Within r2SCAN, B2Rh3Sc (P6/mmm) is found to have a volume of 12.6 Å³/atom.
Within r2SCAN+U, Mn3O12Sr5 (R-3) is found to have a formation energy of -2.46 eV atom⁻¹.
Within HSE06, belloite (ClCuHO) is found to have a theoretical minimum direct band gap of 3.31 eV.
Li3BiN2 (P-3m1) was studied in r2SCAN, where its crystal density equals 6.63 g cm⁻³, its energy relative to competing phases equals 414 meV atom⁻¹ and its E_coh equals 2.78 eV atom⁻¹.
Within r2SCAN+rVV10, AgSbSn3Te5 (R3m) is found to have an energy relative to competing phases of 17 meV atom⁻¹.
Within PBE, BiZr (P63/mmc) is found to have a total magnetic moment per atom of 0.00 μ_B/atom.
Mg3Au2In3 (Pn-3m) was studied in r2SCAN, where its formation energy equals -0.21 eV atom⁻¹.
Within r2SCAN, Au4RbSn2 (I422) is found to have a total magnetic moment per atom of 0.00 μ_B/atom.
Within PBE, FePW (Pnma) is found to have a crystal density of 12.33 g cm⁻³, an energy relative to competing phases of -35 meV atom⁻¹, an E_coh of 6.05 eV atom⁻¹ and a DOS at the Fermi level of 0.77 per eV per atom.
TlSnSbSe3 (P63) was studied in r2SCAN, where its high-frequency dielectric constant ε∞ (r2SCAN) equals 11.66.
ClHfI2 (Amm2) was studied in r2SCAN with spin-orbit coupling, where its Rashba coupling strength αR at the bottom of the conduction band in r2SCAN equals 0.32 eV Å, its fraction of the CBM spin texture along a single axis (r2SCAN) equals 93 %, its r²SCAN-calculated overall uniaxial share of spin polarisation at the conduction band edge equals 93 % and its r2SCAN VBM valley splitting equals 0.000 meV.
As2PoTe2 (Pnma) was studied in HSE06, where its theoretical electronic band gap equals 0.29 eV.
Within r2SCAN, Bi2O2Se (I4/mmm) is found to have a formation energy of -1.05 eV atom⁻¹. When it is measured, the formation enthalpy is -438 kJ/mol, or -0.907 eV per atom (give or take 0.035, at 298 K, from decomposition pressures).
Within PBE, Co4Pt (Pnma) is found to have a volume of 11.9 Å³/atom.
GaLi2Pt (F-43m) was studied in r2SCAN+rVV10, where its crystal density equals 8.61 g cm⁻³, its energy relative to competing phases equals -47 meV atom⁻¹, its E_coh equals 3.76 eV atom⁻¹ and its DOS at the Fermi level equals 0.32 per eV per atom.
Within PBE, K2FeF5 (C2/m) is found to have a formation energy of -2.57 eV atom⁻¹.
Within PBEsol against the same mixture, Al5Ga4Yb3 (P4/mmm) (compare: mixture) is found to have a ΔE vs. competing-phase mixture (PBEsol) of -8 meV atom⁻¹.
Cl5CsTh (Pnma) was studied in r2SCAN+rVV10, where its crystal density equals 3.59 g cm⁻³, its energy relative to competing phases equals 39 meV atom⁻¹ and its E_coh equals 4.49 eV atom⁻¹.
B2FeV3 (Pmm2) was studied in r2SCAN, where its maximum atomic magnetic moment μ_max equals 2.51 μ_B, its magnetization equals 0.19 T and its spin polarization ratio at the Fermi energy (absolute value) equals 25 %.
Fe2RuO3Cl4 (Immm) was studied in r2SCAN+U+rVV10, where its theoretical minimum direct band gap equals 0.74 eV.
BaCuP3Si2 (P21/m) was studied in r2SCAN (remark: the crystal is unstable), where its energy release (−ΔE) on reactive uptake of O2 equals 9.44 eV per molecule.
CaCo4B4 (P42/n) was studied in r2SCAN, where its compression modulus equals 209 GPa.
Within r2SCAN+D4, demicheleite-(I) (BiSI) (Pnma) is found to have a crystal density of 6.48 g cm⁻³ and an energy relative to competing phases of -15 meV atom⁻¹. In the lab, it shows a density of 6.6 g/cm³ (paraelectric phase I).
Within r2SCAN+rVV10, ZrTiN2Cl2 (P21/m) is found to have a volume of 18.3 Å³/atom.
Within PBE, Al3B5Ta (P-3m1) is found to have a volume of 10.3 Å³/atom.
Within r2SCAN, AgBaP (P63/mmc) is found to have an elastic shear modulus of 36 GPa and a modulus of elasticity of 88 GPa.
Within PBE, Ir4Mn5Pd (P4/mmm) is found to have a total magnetic moment per atom of 0.00 μ_B/atom.
Within HSE06, BaO6RaTh2 (Pmn21) is found to have a theoretical electronic band gap of 5.26 eV.
Within r2SCAN+rVV10, Cs2I4Pd (I4/mmm) is found to have a theoretical minimum direct band gap of 1.42 eV.
Within r2SCAN+U, Be2CrF7 (R-3) is found to have a crystal density of 2.59 g cm⁻³ and an energy relative to competing phases of 13 meV atom⁻¹.
CCl2Yb2 (P-3m1) was studied in r2SCAN, where its total magnetic moment per atom equals 0.00 μ_B/atom.
CrNbF6 (I4/mmm) was studied in PBE+U, where its total magnetic moment per atom equals 0.00 μ_B/atom.